With r²SCAN+rVV10, we obtain for TiHfTe (space group C2/m) a mean atomic volume of 22.3 Å³/atom.

Calculations on MgIn2Se4 (space group C2/m) (gap: G0W0, wavelength: 589, thickness: 500) with r²SCAN+rVV10 yield a calculated Kane energy EP of the lowest direct interband transition of 3.27 eV.

Calculations on Os4Re4Nb7Ta5 (space group Pmmm) with DFT (r2SCAN) yield a density ρ of 15.53 g/cc, a decomposition energy (negative if stable) of 11 meV atom⁻¹, a cohesive energy (E_coh) of 7.75 eV/atom and an electronic density of states at the Fermi level N(EF) of 0.34 per eV per atom.

Calculations on Sn4ZnCs2 (space group Pmmn) with DFT (PBE) yield a calculated smallest valence-to-conduction band separation at the same k-point of 0.27 eV.

Experimentally, FeO2H (Pnma) has a formation enthalpy of -560.8 kJ/mol (powder, 298.15 K, acid-solution calorimetry). With hybrid DFT (HSE06), we obtain for ε-FeO2H a formation energy from the elements of -1.49 eV/atom.

In experiments on Mn2MgO4 (phase not stated), the saturation moment per atom is 0.029 μB (4.2 K, approximate). Calculations on Mn2MgO4 (space group I41/amd) with PBE+U yield a maximum on-site magnetic moment of 3.37 Bohr magnetons, a saturation magnetization of 0.00 T and an energy of the lowest non-ferromagnetic order relative to the ferromagnetic state of -39 meV per magnetic atom.

Calculations on Na3Mo2Br9 (space group P-62m) with r²SCAN+rVV10 yield a maximum on-site magnetic moment of 1.85 Bohr magnetons and a saturation magnetization of 0.00 T.

With hybrid DFT (HSE06), we obtain for RbCsS3 (space group Cmc21) a calculated band gap of 2.48 eV.

With an optimally tuned hybrid with spin-orbit coupling, we obtain for BaHgC2O6 (space group P21/c) a calculated band gap of 6.60 eV.

With DFT (r2SCAN), we obtain for VIrO4 (space group Cc) a mean atomic volume of 10.4 Å³/atom.

With r²SCAN+rVV10, we obtain for CoNi2KO6 (space group Cm) a mean atomic volume of 12.6 Å³/atom.

With r²SCANh, we obtain for Ag3BS3 (space group R3) a calculated band gap of 1.92 eV.